Simulation summary

Q: What does r2SCAN give for tetragonal Al₅PtNi₂ (space group I4/mmm) (at the lattice parameters of Fe₅PtNi₂)?
A: The near-Fermi-level density of states (DOS, window half-width ≈ 0.2 eV) is 0.174 states/eV per atom.

Q: What does HSE06+D3 give for urea phase I (CH₄N₂O)?
A: The calculated lowest direct bandgap is 6.695 eV and the harmonic average of the effective mass of holes over crystal directions is 4.724 m₀.
Experiment gives CH4N2O (P-421m) an optical gap of 6.18 eV (optical data).

Q: What does PBEsol give for cubic USn (space group Pm3̄m)?
A: The mean atomic volume is 25 Å³ per atom.

Task: estimate the HISS result for Zn2SnSiO6 (space group R3).
Answer: lowest zone-centre optic mode frequency (negative when imaginary) 109.5 1/cm

Q: What does PBEsol give for triclinic MgGaScSe₂STe (space group P1)?
A: The mean atomic volume is 27 Å³ per atom.

Q: What does SevenNet-l3i5 (machine-learned potential) give for tetragonal PbAgTeF (space group P4/nmm)?
A: The incompressibility is 42 GPa.

Q: What does r2SCAN give for orthorhombic MgHg₄Zn₂S₇ (space group Imm2)?
A: The formation energy per atom is -0.6 eV per atom.

Task: estimate the r²SCAN+D3(BJ) result for triclinic C₁₀H₅Cl₂NO₂ (space group P1̄) (remark: doubtful).
Answer: harmonic average of the effective mass of holes over crystal directions 5.165 m₀

Q: What does r2SCAN give for PrIrSi (space group P4/nmm)?
A: The mean atomic volume is 21 Å³ per atom.

Task: estimate the HISS result for orthorhombic La₂TaN₃O (space group Immm) (remark: doubtful).
Answer: electron effective mass m* 0.30 m₀

Q: What does mTASK give for tetragonal Sr₂Sn₂SeS₃ (space group I4/mmm)?
A: The electron effective mass m* is 0.12 m₀.

Task: estimate the MGGAC result for Sc3TiO (space group Pm-3m) (remark: not the ground state).
Answer: net magnetic moment μ 0.7 μB/atom

Task: estimate the HISS result for blue gold (AuIn₂) (-1.5% strain applied along the [111] axis).
Answer: near-Fermi-level density of states (DOS, window half-width ≈ 0.2 eV) 0.292 states/eV per atom and average Fermi velocity 14.03 10⁵ m/s

Task: estimate the r2SCAN result for tetragonal K₂CrCl₂Br₂ (space group I4/mmm).
Answer: near-Fermi-level density of states (DOS, window half-width ≈ 0.2 eV) 0.148 states/eV per atom, spin polarisation in the vicinity of the Fermi level 100 % and highest spin magnetic moment among all atomic sites 3.809 μ_B

Q: What does PET-OMAD-S (machine-learned potential) give for rhombohedral InGa₃Sb₃As (space group R3m)?
A: The formation energy per atom is -0.1 eV per atom.

Q: What does SCAN give for orthorhombic RuNiCu (space group Imm2)?
A: The near-Fermi-level density of states (DOS, window half-width ≈ 0.2 eV) is 1.338 states/eV per atom and the average Fermi velocity is 2.218 10⁵ m/s.